r2SCAN+SOC predicts that Al$_{2}$Mg$_{6}$Ba in No. 123 (remark: doubtful: it includes the strain energy of another functional's geometry) has a formation energy of -0.09 eV/atom.
SevenNet-l3i5 (machine-learned potential) gives PdPbF6 in R-3m a volume of 14.0 Å³/atom.
DFT-LDA gives the InAgAuCa(110) surface in No. 216 (9.8 Å thick) a work function of 3.47 eV.
HSE gives the Al$_{3}$Ir(0001) surface in No. 194 (7.7 Å thick) (remark: doubtful: it includes the strain energy of another functional's geometry) a surface energy of 1.64 J/m2.
PBEsol+SOC predicts that the Al$_{4}$Ni$_{2}$PtCo(110) surface in No. 99 (4.1 Å thick) (remark: doubtful: it includes the strain energy of another functional's geometry) has a surface energy of 1.92 J/m2.
PET-OMat-S (machine-learned potential) predicts that the TiBa$_{2}$S$_{3}$Se(010) surface in No. 71 (12.2 Å thick) has a surface energy of 0.34 J/m2.
MVS gives a neutral H interstitial defect (H$_{\mathrm{i}}$) in Cr$_{3}$B$_{2}$ in No. 127 (supercell size: 30 atoms) a density of states within about 0.4 eV of the Fermi level of 0.787 states/eV per atom.
AM05 gives Y substituting for Hf (site 2 of 2) in Hf2Pt3Ni3 in P63/mmc (1 in 12) a density of states within about 0.4 eV of the Fermi level of 0.396 states/eV per atom.
In experiments on undoped BaZr0.5Sn0.5O3 (alloy, Pm-3m), the band gap is 4.2 eV (UV-vis diffuse reflectance at room temperature). DD-r2SCANH predicts that a substitutional H impurity at the O site (H$_{\mathrm{O}}$) in SnZrBa$_{2}$O$_{6}$ in No. 139 (1/18 substitution) (remark: doubtful: a hybrid seldom loses a moment, so this one has probably kept a false state from its start) has a theoretical widest gap near the Fermi level of 4.287 eV, a theoretical gap between filled and empty levels of 0.000 eV, a net spin moment of the cell of 0.000 μB and a largest spin moment on one atom of 0.000 μB.
HSE gives the TaTiAlO$_{6}$(100) surface in No. 102 (9.2 Å thick) a surface energy of 1.06 J/m2.
r²SCAN gives the InAg$_{8}$Au$_{2}$(100) surface in No. 12 (14.2 Å thick) a density of states within about 0.2 eV of the Fermi level of 0.252 states/eV per atom.
r²SCAN gives the HfSc$_{4}$N$_{4}$(10$\bar{1}$1) surface in No. 166 (8.2 Å thick) a work function of 3.47 eV.
HSE gives the InScLa$_{2}$O$_{6}$(010) surface in No. 14 (8.5 Å thick) a theoretical band gap of 4.06 eV.
mBEEF predicts that a neutral C interstitial in AuAgSb in F-43m (24-atom cell) has a density of states within about 0.4 eV of the Fermi level of 0.359 states/eV per atom.
r²SCAN gives Hf substituting for Ti in TiTaCr4 in F-43m (1 in 4) a substitution energy of 0.15 eV.
PET-OMat-S (machine-learned potential) predicts that NiAs-type ZrTe in P63/mmc has an elastic constant C44 of 100.2 GPa, a Poisson's ratio (Hill average) of 0.241, a longitudinal speed of sound in a polycrystal of 4.855 km/s, a transverse speed of sound in a polycrystal of 2.838 km/s and an elastic Debye temperature of 324.6 K.
r²SCAN gives a substitutional Lu impurity at the Sc site (Lu$_{\mathrm{Sc}}$) (next to 6 C) in Al$_{2}$ScCNO in No. 166 (1/6 substitution) a lattice constant a of 3.237 Å, a lattice constant c of 44.53 Å, a mean distance from the doped site to its 6 nearest neighbours of 2.405 Å and a change in volume per atom of 0.935 %.
TASK gives BiInTe$_{2}$ in No. 160 (remark: doubtful) a mean electron effective mass of 0.25 m_e.
r²SCAN gives TiCoSi in P21/m (remark: doubtful: it includes the strain energy of another functional's geometry) a formation energy of -0.76 eV/atom.
DFT-LDA gives Y$_{2}$Cu$_{2}$GeSn in No. 156 a density of states within about 0.2 eV of the Fermi level of 0.171 states/eV per atom.
r²SCAN predicts that TiZrAs$_{2}$ in No. 160 has a lattice constant a of 3.707 Å and a lattice constant c of 19.15 Å.
BEEF-vdW gives the ZnTaTi$_{2}$(110) surface in No. 123 (9.1 Å thick) (remark: doubtful: it includes the strain energy of another functional's geometry) a surface energy of 1.99 J/m2.
GGA-PBEsol predicts that the CoCrP(001) surface in No. 62 (9.9 Å thick) has a surface energy of 2.56 J/m2.
mBEEF predicts that FeAgRb$_{2}$F$_{6}$ in No. 225 (remark: not the ground state) has a largest spin moment on one atom of 4.242 μB.
GGA-PBEsol gives the ZnCuBa$_{2}$(11$\bar{2}$0) surface in No. 160 (6.7 Å thick) a surface energy of 0.57 J/m2.
r²SCAN gives a neutral O vacancy defect (v$_{\mathrm{O}}$) (3-fold site) in TiIn$_{2}$ZnO$_{6}$ in No. 146 (40-atom simulation cell, with respect to the elemental phases) a formation energy of 4.83 eV.
PBEsol+DMFT predicts that Ti$_{3}$SiO in No. 63 has a largest lasting moment of a d shell in the paramagnet of 0.109 μB, a largest instantaneous moment of a d shell of 1.614 μB and a mass enhancement of the quasiparticles of 1.205.
HISS+SOC predicts that the (010) surface of HgZn2Te3 in Imm2 (13.2 Å film) has an ionization energy of 5.48 eV.
r²SCAN gives a neutral Si vacancy defect (v$_{\mathrm{Si}}$) (site 2 of 15) in SnSi$_{15}$ in No. 156 (supercell size: 64 atoms) a mean outward shift of the defect site's first shell of neighbours of -0.301 Å and a largest shift of a host atom of 0.805 Å.
LAK predicts that a substitutional Bi impurity at the Te site (Bi$_{\mathrm{Te}}$) (next to 1 Hg, 1 Mg and 2 Zn) in ZnHgMg$_{2}$Te$_{4}$ in No. 6 (1/16 substitution) (remark: doubtful: it includes the strain energy of another functional's geometry) has a substitution energy of 1.98 eV.
r2SCAN+rVV10 gives the (100) surface of SrV3O8 in C2/m (12.9 Å film) a largest spin moment on one atom of 0.772 μB.
In the lab, GaP0.75As0.25 (alloy, F-43m) shows a band gap of 2.12 eV (300 K, indirect, single-crystal epitaxial film, optical measurement). HSE gives a neutral H interstitial in Ga4P3As in Cc (32-atom cell) a theoretical widest gap near the Fermi level of 1.468 eV and a theoretical gap between filled and empty levels of 0.000 eV.